DFT results

Within r2SCAN, orthorhombic RbHS (Cmc2_1) (under an applied pressure of 3 GPa) is found to have a ΔH relative to Cmcm of 4.340 meV atom⁻¹.

Within DD-RSH-CAM, orthorhombic tridymite (SiO2) (C222_1) (+1% (001) biaxial strain) is found to have a theoretical minimum direct energy gap of 11.00 eV. As measured, unstrained SiO2 (P42/mnm) has an optical gap of 8.75 eV (single crystal, 290 K, optical absorption threshold).

hexagonal LaPt5 (P6/mmm) was studied in r²SCAN-L, where its density of electronic states g(E) within roughly 0.2 eV on either side of the Fermi level equals 0.660 states/eV per atom.

Y2Si3Al3 (Pmmm) was studied in HSE06, where its lowest Γ-point phonon frequency excluding acoustic modes (imaginary reported as negative) equals -90.07 1/cm.